First-principles data

Q: What does r2SCAN meta-GGA give for InGaAlSb3 (P3m1) (+2.25% uniaxial strain along [1-100])?
A: The volume is 31 Å³/atom.

Q: What does DFT (PBE) give for matlockite-type ClFSr ((001) plane strained biaxially by +2.4%, remaining dimensions unchanged) (remark: doubtful)?
A: The hole mass (harmonic mean over directions) is 1.690 m_e.

Task: estimate the SevenNet-0 (machine-learned potential) result for Ge<sub>2</sub>PbSi<sub>5</sub> (R3m).
Answer: elastic constant C44 2.06 GPa

Task: estimate the DFT (PBEsol) result for chalcopyrite zinc tin diphosphide (I-42d) (uniaxially strained by -3% along [001]).
Answer: mean transverse strain 1.050 %

Task: estimate the PET-OMAD-S (machine-learned potential) result for Si3C2Ge (P3m1).
Answer: lowest optical phonon at the zone centre (negative if imaginary) -34.10 cm⁻¹

Q: What does DFT (PBEsol) give for CuInSSe (Pmm2) (uniaxially strained by -0.75% along [100])?
A: The energy relative to the unstrained cell is 0.309 meV/atom and the uniaxial stress, positive in tension is -0.484 GPa.

Q: What does PBE+D3(BJ) give for S<sub>4</sub>SnTi (P2/m) (at the lattice parameters of ZrSnS<sub>4</sub>)?
A: The lowest optical phonon at the zone centre (negative if imaginary) is -102.3 cm⁻¹.

Task: estimate the rVV10 result for GaAlBN3 (Amm2).
Answer: volume 12 Å³/atom

Q: What does SevenNet-0 (machine-learned potential) give for WMoIrPt (Pmm2) (remark: without LO-TO splitting)?
A: The top optical phonon is 158 cm-1.

Task: estimate the DFT (PBE) result for MoN<sub>2</sub>Ti<sub>3</sub> (C2).
Answer: volume 13 Å³/atom

Task: estimate the HSE06 hybrid DFT result for Be<sub>2</sub>Cd<sub>4</sub>S<sub>3</sub>Se<sub>3</sub> (P3m1).
Answer: calculated band gap 2.0 eV

Q: What does r2SCAN meta-GGA give for CoCuNi<sub>6</sub> (P4/mmm) (uniaxially strained by +1.6% along [001])?
A: The density of states within about 0.2 eV of the Fermi level is 0.919 states/eV per atom, the spin polarisation near the Fermi level is -66.42 % and the largest spin moment on one atom is 1.985 μB.

Task: estimate the rev-vdW-DF2 result for SnGe2C (P3m1).
Answer: density of states within about 0.2 eV of the Fermi level 0.445 states/eV per atom and mean Fermi velocity 6.038 10⁵ m/s

Task: estimate the SevenNet-0 (machine-learned potential) result for Al<sub>2</sub>BiLaO<sub>6</sub> (R32).
Answer: lowest optical phonon at the zone centre (negative if imaginary) -104.7 cm⁻¹

Task: estimate the DFT (PBEsol) result for SeTe<sub>3</sub>Zn<sub>4</sub> (P-43m).
Answer: hole mass (harmonic mean over directions) 0.182 m_e, shear modulus (Hill average) 24.64 GPa, Young's modulus (Hill average) 64.04 GPa, elastic constant C11 74.21 GPa and elastic constant C12 42.72 GPa

Task: estimate the DFT (PBE) result for ScAlO<sub>3</sub> (scandium orthoaluminate) (R3) (at the lattice parameters of GaAlO<sub>3</sub>).
Answer: mean distance to the nearest neighbour 1.899 Å

Task: estimate the DFT (PBEsol) result for InNi<sub>2</sub>O<sub>6</sub>Sb (R3) ((0001) in-plane biaxial strain of -1%).
Answer: largest spin moment on one atom 1.371 μB, energy relative to the unstrained cell 2.087 meV/atom and mean in-plane stress, positive in tension -2.869 GPa
When unstrained InNi2O6Sb (trigonal corundum-related Ni3TeO6 type, R3) is measured, the ordered moment is 1.89 μB (for Ni, 1.7 K, neutron powder diffraction).

Task: estimate the PET-OMAD-S (machine-learned potential) result for As<sub>2</sub>Hg<sub>2</sub>Sr (P-3m1).
Answer: volume 25 Å³/atom

Q: What does r2SCAN meta-GGA give for PbSnSSe (Amm2) (at 2 GPa)?
A: The lattice constant a is 4.221 Å, the lattice constant b is 4.172 Å, the lattice constant c is 11.64 Å, the density is 7.080 g/cm³, the mean distance to the nearest neighbour is 2.693 Å and the shortest distance from Pb to its first shell of neighbours is 2.746 Å.

Q: What does DFT (PBE) give for LaScO<sub>3</sub> (lanthanum scandium oxide) (P3m1) (remark: doubtful: the cell is unstable against strain in DFT)?
A: The elastic constant C11 is 181.8 GPa, the elastic constant C12 is 135.2 GPa, the elastic constant C13 is 63.69 GPa, the elastic constant C33 is 110.4 GPa and the elastic constant C44 is 54.17 GPa.

Task: estimate the Tersoff (force field) result for wurtzite SiGe (P63mc) (-2.4% biaxial strain in the (11-20) plane).
Answer: volume 21 Å³/atom

Task: estimate the DFT (PBEsol) result for Pt (platinum) (Fm-3m).
Answer: volume 15 Å³/atom
Measurements on it find a volume of 15.09 Å³/atom (diffraction).

Task: estimate the rSCAN result for C<sub>3</sub>N<sub>8</sub>Si<sub>3</sub> (Pm) (remark: doubtful: it includes the strain energy of another functional's geometry).
Answer: energy of formation -0.1 eV/atom

Task: estimate the RPBE result for CuNiSn<sub>2</sub> (Pmma).
Answer: energy of formation -0.1 eV/atom